DFT results

- HfZr₃Ge₂Si₆ (No. 5): DFT (PBEsol) volume 16.5 Å³ per atom
- B2 AlCo: DFT (r2SCAN) volume 11.3 Å³ per atom
- YTi2AlN4 (P-42m): PET-MAD-S 1.6 (machine-learned potential) volume 12.9 Å³ per atom
- strontium copper oxide (Sr₂CuO₄) (No. 139): DFT (PBEsol) volume 12.8 Å³ per atom
- Si3C (Imm2): DFT (r2SCAN) volume 14.8 Å³ per atom
- InBr3 (C2/m): PBE+D3(BJ) volume 31.5 Å³ per atom [measured: volume 30.33 Å³/atom (diffraction)]
- wurtzite GaAs (P63mc): PET-OMat-S (machine-learned potential) volume 23.8 Å³ per atom [measured: GaAs (F-43m): volume 22.59 Å³/atom (diffraction)]
- cobalt nickel silicide (CoNiSi₄) (No. 166): DFT (PBE) volume 13.1 Å³ per atom
- β-GaS (No. 194): rev-vdW-DF2 volume 21.8 Å³ per atom [measured: volume 21.57 Å³/atom (diffraction)]
- vanadium iridium oxide (VIrO₄) (No. 65): PET-OMAD-S (machine-learned potential) volume 10.1 Å³ per atom
- PbSnTeSe (P4/mmm): PET-OMat-S (machine-learned potential) volume 31.8 Å³ per atom
- Sn2ZrTiO6 (R3m): r2SCAN+rVV10 volume 13.4 Å³ per atom